Computed values

## zinc-blende CdTe [F-43m]
DFT (LDA) results
calculated energy gap: 0.73 eV
lab value: band gap 1.45 eV (298 K)

## SnPtAu2 [Fm-3m, no. 225]
DFT-PBEsol results
volumetric mass density: 16.59 g/cm^3
average nearest-neighbor distance ⟨dNN⟩: 2.844 Å
unit cell dimension a: 6.568 Å
⟨d⟩ from the Pt site to its 8 NNs: 2.844 Å

## spinel cadmium gallate [Fd-3m, no. 227]
r²SCAN+D4 results
effective mass of electrons: 0.21 m_e

## spinel lithium zinc niobate, uniaxial [001] strain of -0.8%
PET-OMAD-S (machine-learned potential) results
V/N: 11.0 A^3/atom
lab value: unstrained LiZnNbO4 (P4122): volume 11.07 Å³/atom (293 K, diffraction)